First-principles data

lithium copper zirconium telluride LiCu3ZrTe4 in No. 215 by PET-MAD-S 1.6 (machine-learned potential) -> atomic volume 26 A^3/atom
LaFeCN in No. 129 by DFT (r2SCAN) -> atomic volume 12 A^3/atom
intermetallic CaMg2Rh in No. 62 by PET-MAD-S 1.6 (machine-learned potential) -> atomic volume 22 A^3/atom
intermetallic HfTiTaPd in No. 99 by DFT (PBEsol) -> atomic volume 17 A^3/atom
W2Ta5Mo in P4/mmm by DFT (r2SCAN) -> atomic volume 17 A^3/atom
ordered CsCl0.75Br0.25 in No. 139 by DFT (PBEsol) -> atomic volume 42 A^3/atom
L12 NbRh3 by DFT (r2SCAN) -> atomic volume 14 A^3/atom; vs experiment: volume = 14.43 Å³/atom (diffraction)
AuAlSeS in No. 8 by DFT (PBEsol) -> atomic volume 21 A^3/atom